DFT results

1. Bi2Te3, free-standing 2D crystal, biaxially strained in plane by -1%: PW91 lowest q = 0 optical phonon frequency ν_opt (minus sign if imaginary) 38.79 cm-1
2. GeSi3 (space group P3m1), -1% biaxial strain in the (10-10) plane: Tersoff (force field) lowest q = 0 optical phonon frequency ν_opt (minus sign if imaginary) 141.5 cm-1
3. Ta2MoCd (space group Fm-3m): DFT-PBEsol lowest q = 0 optical phonon frequency ν_opt (minus sign if imaginary) 114.0 cm-1
4. wurtzite InP (space group P63mc): r2SCAN+D4 lowest q = 0 optical phonon frequency ν_opt (minus sign if imaginary) 53.13 cm-1
5. ZrO2 (space group P42/nmc), -0.75% biaxial strain in the (110) plane: DFT-PBE lowest q = 0 optical phonon frequency ν_opt (minus sign if imaginary) 85.53 cm-1, ⟨ε_∞⟩ 5.504, n_∞ (orientational average) 2.346; vs measured: ZrO2 (tetragonal, P42/nmc): refractive index = 2.05 (film, visible region, approximate); unstrained ZrO2 (tetragonal, P42/nmc): electronic permittivity = 4.9 (average over directions)
6. wurtzite AlN (space group P63mc, no. 186), under uniaxial strain of -2.25% in the [11-20] direction, other dimensions fixed: DFT-PBE lowest q = 0 optical phonon frequency ν_opt (minus sign if imaginary) 230.9 cm-1, ⟨ε_∞⟩ 4.505; vs measured: unstrained AlN (P63mc): electronic permittivity = 4.6
7. S2Zr (space group P-3m1, no. 164): vdW-DF-cx lowest q = 0 optical phonon frequency ν_opt (minus sign if imaginary) 156.1 cm-1
8. half-Heusler BiPtY: DFT-PBEsol lowest q = 0 optical phonon frequency ν_opt (minus sign if imaginary) 116.8 cm-1
9. Co2Fe5 (space group Fmmm, no. 69): EAM (force field) lowest q = 0 optical phonon frequency ν_opt (minus sign if imaginary) 41.09 cm-1
10. GaAlN2 (space group P3m1), -2.4% biaxial strain in the (11-20) plane: DFT-r2SCAN lowest q = 0 optical phonon frequency ν_opt (minus sign if imaginary) 119.1 cm-1, ⟨ε_∞⟩ 4.691, n_∞ (orientational average) 2.166; vs measured: Al0.5Ga0.5N (alloy, P63mc): electronic permittivity = 4.4 (film, in the basal plane, infrared ellipsometry)
11. GeNi3PdSi3 (space group Pm, no. 6): MACE-MPA-0 (machine-learned potential) lowest q = 0 optical phonon frequency ν_opt (minus sign if imaginary) 109.2 cm-1
12. BiOF (space group R-3m), -1.2% biaxial strain in the (0001) plane: DFT-PBEsol lowest q = 0 optical phonon frequency ν_opt (minus sign if imaginary) 66.85 cm-1, ⟨ε_∞⟩ 4.757, n_∞ (orientational average) 2.181, birefringence Δn (n_e − n_o) -0.171; vs measured: unstrained BiOF (zavaritskite, P4/nmm): refractive index = 2.213 (at 589 nm)